- Nb$_4$CdAlC$_2$ (P$\bar{6}$m2): GGA-PBE energy of formation -0.5 eV per atom
- SiO2 (C2221), +2% uniaxial strain along [001]: WC volume 16 Å³ per atom [experiment: unstrained SiO2 (C2221): volume 15.08 Å³/atom (diffraction)]
- alpha-GaPO4 (P3121), -2.4% biaxial strain in the (0001) plane: HSE06@PBE calculated band gap 6.4 eV [experiment: unstrained GaPO4 (P3121): band gap 7.1 eV]
- GaS, 2D slab: DFT-LDA (remark: without LO-TO splitting) top optical phonon 375 cm⁻¹
- Cd3SeTe2 (P3m1), -1% uniaxial strain along [0001]: GGA-PBEsol energy relative to the unstrained cell 0.564 meV/atom, uniaxial stress, positive in tension -0.550 GPa
- In2Au2O3S3 (C2): GGA-PBE energy of formation -0.5 eV per atom
- In$_3$As$_2$Sb (I$\bar{4}$m2): GGA-PBEsol elastic constant C44 31.75 GPa, Poisson's ratio (Hill average) 0.297, Vickers hardness (empirical estimate) 3.663 GPa, longitudinal speed of sound in a polycrystal 3.852 km/s, transverse speed of sound in a polycrystal 2.068 km/s, elastic Debye temperature 221.1 K
- ScOBiS2 (P4/nmm): r2SCAN+D3(BJ) hole mass (harmonic mean over directions) 0.168 m_e
- Pb2SnTiO6 (Pmm2): HSE calculated smallest direct gap 3.077 eV
- TaNbP2 (P3m1): SCAN (remark: doubtful: it includes the strain energy of another functional's geometry) energy of formation -0.1 eV per atom
- ScVSiGe (Pmc2$_1$), (100) biaxial strain, ε = -0.8%: GGA-PBEsol lattice constant a 3.721 Å, lattice constant b 5.026 Å, lattice constant c 6.614 Å, density 5.279 g/cm³, mean distance to the nearest neighbour 2.513 Å, shortest distance from Sc to its first shell of neighbours 2.567 Å
- ScBN$_2$ (P$\bar{6}$m2), using the AlBN$_2$ cell parameters: DFT-LDA density of states within about 0.2 eV of the Fermi level 0.438 states/eV per atom, mean Fermi velocity 2.500 10⁵ m/s
- Heusler TmAu$_2$In: PW91 density of states within about 0.2 eV of the Fermi level 3.306 states/eV per atom, mean Fermi velocity 1.251 10⁵ m/s, spin polarisation near the Fermi level -86.46 %, largest spin moment on one atom 1.329 μB
- SnMoS$_4$ (Cm): PBE+D3(BJ) density of states within about 0.2 eV of the Fermi level 0.332 states/eV per atom
- C15 CaAl$_2$ (Fd$\bar{3}$m): PBEsol+D3(BJ) volume 20 Å³ per atom [experiment: volume 21.49 Å³/atom (diffraction)]
- SnSiO$_4$ (Cmmm): r2SCAN+D3(BJ)-ATM shear modulus (Hill average) 141.9 GPa, Young's modulus (Hill average) 360.9 GPa
- NaLiSb$_2$Se$_4$ (Pmm2), +2% [001] uniaxial strain, lateral dimensions fixed: HSE calculated smallest direct gap 0.565 eV
- Mo$_3$TaCo$_{12}$ (R$\bar{3}$m): SevenNet-0 (machine-learned potential) elastic constant C44 58.79 GPa
- SnSe, sheet, +1.5% biaxial strain in its plane: PW91 calculated band gap 0.9 eV
- AlNbO$_4$ (I4$_1$/a), P = 5 GPa: GGA-PBEsol volume 9 Å³ per atom
- Pb$_2$SSe (C2/m), (001) biaxial strain, ε = +1%: PET-MAD-S 1.6 (machine-learned potential) energy relative to the unstrained cell 1.578 meV/atom, mean in-plane stress, positive in tension 0.880 GPa
- BAl$_2$N$_3$ (P6$_3$mc): GGA-PBEsol static permittivity 11
- PtS2 (P-3m1), -0.8% uniaxial strain along [1-100]: PET-MAD-S 1.6+D3(BJ) (machine-learned potential) (remark: doubtful: it relaxed to a cell whose proportions differ from the given one's by over 8%) volume 18 Å³ per atom [experiment: unstrained PtS2 (P-3m1): volume 18.26 Å³/atom (diffraction)]
- 3R-MoSSe (R3m), -3% biaxial strain in the (0001) plane, other dimensions held: optB88-vdW (remark: without LO-TO splitting) top optical phonon 434 cm⁻¹ [experiment: MoSSe (Janus 2H-type monolayer, P3m1): highest zone-centre phonon 441 cm⁻¹ (monolayer, 298 K, Raman)]
- rhombohedral Al4C3 (R-3m): GGA-PBEsol density 2.973 g/cm³, mean distance to the nearest neighbour 1.966 Å, lattice constant a 3.339 Å, lattice constant c 24.99 Å, mean distance from the Al site to its first shell of neighbours 2.042 Å [experiment: density 2.99 g/cm³ (theoretical density), a = 3.338, c = 24.989 Å (X-ray diffraction)]
- InBNAs (P3m1): DFT-LDA volume 14 Å³ per atom
- CuPt-ordered Ga$_2$PAs, ε_[0001] = -1.5%, uniaxial: MACE-MPA-0 (machine-learned potential) energy relative to the unstrained cell 1.917 meV/atom, uniaxial stress, positive in tension -1.844 GPa
- Ga$_3$P$_2$Sb (P3m1), (0001) biaxial strain, ε = -3%: r²SCAN volume 22 Å³ per atom
- Ta$_2$NbSi$_6$ (C222): GGA-PBE longest distance from Si to its first shell of neighbours 2.852 Å
- VCoSi (Amm2), (001) biaxial strain, ε = +1.5%: PET-MAD-S 1.6 (machine-learned potential) volume 12 Å³ per atom [experiment: unstrained VCoSi (Pnma): volume 12.23 Å³/atom (293 K, diffraction)]
- TaTi$_4$C$_5$ (R$\bar{3}$m): GFN1-xTB (tight binding) volume 9 Å³ per atom
- Cs$_2$AuMnCl$_6$ (P$\bar{3}$m1), P = 8 GPa: LAK density of states within about 0.2 eV of the Fermi level 0.276 states/eV per atom, spin polarisation near the Fermi level 96.90 %, largest spin moment on one atom 4.221 μB